First-principles data

1. hexagonal YAlO3: PBE0 calculated smallest direct gap 6.260 eV
2. Cs2Pb2Cl3Br3 [Cm]: HSE calculated smallest direct gap 2.252 eV; vs experiment: CsPbBr1.5Cl1.5 (alloy, Pnma): band gap 2.6 eV (diffuse reflectance)
3. Mo2SeTe3 [P3m1], P = 4 GPa: DFT-LDA calculated smallest direct gap 0.967 eV
4. GeSiN2O [P2_1], (100)-plane biaxial strain: +2%: GW (G0W0@PBE) calculated smallest direct gap 5.401 eV
5. BaSrCa2Sn2 [Pmn2_1], sheared by +5.4% between the [001] and [100] axes: HSE06@PBE calculated smallest direct gap 0.652 eV
6. BiSbS3, sheet: r2SCAN+SOC calculated smallest direct gap 1.160 eV
7. GeSi11 [C2]: DFT-LDA calculated smallest direct gap 0.547 eV
8. NaBiZr2O6 [P4mm]: HSE calculated smallest direct gap 4.211 eV
9. RbLaTi2O6 [P4/mmm]: WC calculated smallest direct gap 2.016 eV
10. CdHgS2 [P3m1], -0.75% biaxial strain in the (0001) plane: PBE0@PBE calculated smallest direct gap 1.866 eV
11. Bi2InGaO6 [P-6m2], P = 4.5 GPa: PBE0@PBE calculated smallest direct gap 3.861 eV
12. SnSiO4 [Pmmm]: GGA-PBE calculated smallest direct gap 1.424 eV
13. Ba2ZrTiO6 [Amm2], +1% uniaxial strain along [100], other dimensions held: GGA-PBE calculated smallest direct gap 3.093 eV
14. MgSnO3 [P4mm]: GW (G0W0@PBE) calculated smallest direct gap 2.573 eV
15. NaLaZr2O6 [Imm2]: PBE0@PBE calculated smallest direct gap 6.511 eV
16. tetragonal rutile SnO2: revPBE calculated smallest direct gap 1.027 eV; vs experiment: band gap 3.54 eV (rutile, 298 K, direct)
17. In2Ga2AlN5 [C222_1]: HSE06@PBE calculated smallest direct gap 1.646 eV
18. InTe [I4/mcm], (001)-plane biaxial strain: +3%: GGA-PBE calculated smallest direct gap 0.154 eV; vs experiment: unstrained InTe (I4/mcm): band gap 0.22 eV (polycrystal, optical absorption)
19. InGaSeTe [P3m1]: PBE+D3 calculated smallest direct gap 0.416 eV
20. 4H diamond (C): GGA-PBEsol calculated smallest direct gap 5.287 eV; vs experiment: C (diamond): smallest direct gap 7.3 eV (E0' transition)
21. Li2NbBiO6 [R-3], +1.5% uniaxial strain along [0001]: PBE0@PBE calculated smallest direct gap 3.927 eV
22. CdHgBe2S4 [P3m1]: GGA-PBEsol calculated smallest direct gap 0.881 eV
23. C3Si2 [R3m], (0001)-plane biaxial strain: +1%: r²SCAN calculated smallest direct gap 1.584 eV
24. ScAl3N4 [P3m1]: GGA-PBEsol calculated smallest direct gap 2.988 eV